Computed values

- LaZnSi in I-4m2: r²SCAN E_f -0.69 eV atom⁻¹
- CaYPt4Zn2 in #187: PET-OMat-S (machine-learned potential) C44 35.45 GPa, Poisson's ratio (Voigt–Reuss–Hill average) 0.307, speed of sound (longitudinal, polycrystalline) 3.411 km/s, transverse sound velocity v_t of the polycrystalline aggregate 1.800 km/s, Debye temperature from elastic constants 223.4 K
- Fr2AsCl5 in #107, -0.75% biaxial strain in the (001) plane: LDA+SOC theoretical minimum direct band gap 3.256 eV
- NiCd3O4 in Pmmm: r²SCAN E_f -1.15 eV atom⁻¹
- Co2AlSi2 in #164, -0.75% biaxial strain in the (10-10) plane: HSE06 electronic density of states near the Fermi level (within about 0.2 eV) 0.220 states/eV per atom, E_strained − E_unstrained 1.928 meV atom⁻¹, half-trace of the in-plane stress tensor (compression negative) -3.519 GPa
- ZnGe4O9 in C2: r2SCAN+rVV10 m_e* 0.29 m_0
- RbO2Cl in #63, +0.5% biaxial strain in the (001) plane: HSE06 theoretical bandgap energy 4.18 eV
- Cu5Ga in #65, -1% biaxial strain in the (001) plane: HSE06 electronic density of states near the Fermi level (within about 0.2 eV) 0.230 states/eV per atom, E_strained − E_unstrained 1.055 meV atom⁻¹, half-trace of the in-plane stress tensor (compression negative) -1.128 GPa
- CsMgInBr2Cl4 in #5: LDA+U theoretical minimum direct band gap 3.410 eV
- Sc2HfO in #194: SevenNet-0 (machine-learned potential) (remark: doubtful: it relaxed to a cell whose proportions differ from the given one's by over 8%) bulk modulus B_0 150 GPa
- PtAgIn6 in #187: HSE06 volume 23.6 Å³/atom
- Mo2IrAl9 in #149: PET-MAD-S 1.6 (machine-learned potential) volume 14.9 Å³/atom
- Nb2Cr3Mo in #166, -1% biaxial strain in the (0001) plane: PBEsol volume 14.2 Å³/atom
- Hf2MoIn in #123, at 2 GPa: r²SCAN electronic density of states near the Fermi level (within about 0.2 eV) 0.502 states/eV per atom, mean Fermi velocity ⟨v_F⟩ 4.493 10⁵ m/s
- NiWO4 in #13, +0.75% biaxial strain in the (010) plane: HSE06 (remark: not the ground state) unit cell dimension a 4.649 Å, b lattice parameter 5.636 Å, c-axis lattice parameter 4.939 Å, density ρ 7.865 g/cc, average nearest-neighbor distance 1.873 Å, min. Ni–1NN distance 2.068 Å [experimental value: NiWO4 (monoclinic wolframite, P2/c): a = 4.599, b = 5.664 Å (300 K, powder XRD, on the paper's own axes)]
- ZnInAlS4 in I-4: r²SCAN (remark: doubtful) orientationally averaged effective hole mass (harmonic average) 0.605 m_0
- MgCd3SSe3 in #160: r²SCAN orientationally averaged effective hole mass (harmonic average) 0.368 m_0
- Y2HfAs3 in #164: r2SCAN+SOC theoretical bandgap energy 0.00 eV
- Mn2Al2SiGe in Imma: LDA net magnetic moment μ 0.61 μB/atom
- Mo3S3Se2Te in Cm, -0.75% biaxial strain in the (001) plane: MACE-MPA-0+D3(BJ) (machine-learned potential) (remark: without LO-TO splitting) highest Γ-point phonon frequency 424 cm^-1
- In3Al2As5 in #160, at 3 GPa: SCAN+rVV10 volume 24.8 Å³/atom
- PtIr3Ge2Si2 in #38: PBEsol electronic density of states near the Fermi level (within about 0.2 eV) 0.480 states/eV per atom, modulus of rigidity (Hill average) 71.50 GPa, modulus of elasticity (Hill average) 193.5 GPa, Poisson's ratio (Voigt–Reuss–Hill average) 0.353, speed of sound (longitudinal, polycrystalline) 4.721 km/s, transverse sound velocity v_t of the polycrystalline aggregate 2.247 km/s
- LaCoIrGe2 in I-4m2: LDA (remark: doubtful: it includes the strain energy of another functional's geometry) E_f -0.71 eV atom⁻¹
- Pt2Mo-type MoNi2: PET-OMat-S (machine-learned potential) volume 12.3 Å³/atom
- TaPd in P4/nmm, -1.6% uniaxial strain along [100]: HISS theoretical bandgap energy 0.00 eV
- In3Al2P4Sb in Imm2: HSE06 (remark: without LO-TO splitting) highest Γ-point phonon frequency 416 cm^-1
- LaHf2Zn3In6 in #12: PBEsol electronic density of states near the Fermi level (within about 0.4 eV) 0.360 states/eV per atom
- CuHg2GaS4 in #82: r²SCAN highest Γ-point phonon frequency of the simulation cell 338.2 cm^-1
- Y3PSe2 in P-3m1, on the lattice of Y3PS2: r²SCAN electron-phonon resistivity at 300 K 17.6 micro-ohm cm
- GaAlN2 in #123, +3% uniaxial strain along [100]: r²SCAN volume 9.0 Å³/atom
- NbTiMo2Si4 in #6: PET-MAD-S 1.6 (machine-learned potential) (remark: doubtful: it relaxed to a cell whose proportions differ from the given one's by over 8%) modulus of rigidity (Hill average) 98.80 GPa, modulus of elasticity (Hill average) 252.4 GPa, Poisson's ratio (Voigt–Reuss–Hill average) 0.277, speed of sound (longitudinal, polycrystalline) 7.091 km/s, transverse sound velocity v_t of the polycrystalline aggregate 3.937 km/s, Debye temperature from elastic constants 535.5 K
- InBiO4 in Cmmm, +1.5% biaxial strain in the (001) plane: SevenNet-l3i5 (machine-learned potential) volume 14.2 Å³/atom